GFN1-xTB (tight binding) gives SnSi4C5 in R3m (remark: without LO-TO splitting) a highest zone-center phonon of 876 cm-1.
DFT-PBEsol predicts that Cs3ZnCl5 in I4/mcm (+1% uniaxial strain along [100]) has a lattice constant c of 14.29 Å, a density of 3.547 g/cm³, a mean distance to the nearest neighbour of 2.782 Å, a shortest distance from Cs to its first shell of neighbours of 3.386 Å, a longest distance from Cs to its first shell of neighbours of 3.807 Å and a mean transverse strain of -0.293 %. Measurements on unstrained Cs3ZnCl5 (I4/mcm) find a = 9.242, c = 14.493 Å (292 K, diffraction).
vdW-DF-cx predicts that TaReSi in Ima2 has a calculated band gap of 0.0 eV. Measurements on it find a band gap of 0 eV (a metal, no gap).
MACE-MPA-0 (machine-learned potential) gives CoCu2Al in R3m a bulk modulus of 132 GPa.
rSCAN predicts that Ba2ScTaO6 in Pmm2 (uniaxially strained by +3% along [100]) (remark: doubtful) has an electron effective mass of 0.54 m_e.
PET-MAD-S 1.6 (machine-learned potential) gives zirconium silicon sulfide in P4/nmm (ε_biax = -0.8% in the (110) plane) a lowest optical phonon at the zone centre (negative if imaginary) of 134.3 cm⁻¹.
DFT (LDA) gives Fe2Co4InPb in R-3m a magnetic moment of 1.4 μB/atom.
MACE-MPA-0 (machine-learned potential) gives Pb2ZrTiO6 in Pmm2 a volume of 15 Å³/atom.
DFT-PBEsol gives ordered Sc0.6In0.4N in R-3m (ε_biax = +0.8% in the (0001) plane) a volume of 12 Å³/atom.
DFT-PBE gives AuCuPb4Sn4 in C2 a formation energy of 0.0 eV/atom.
DFT-r2SCAN predicts that ordered Mg0.375Cd0.25Zn0.375S in Cmm2 has a volume of 22 Å³/atom.
DFT-PBEsol gives Ta3CN2 in Amm2 (uniaxially strained by +1.5% along [010]) a volume of 12 Å³/atom.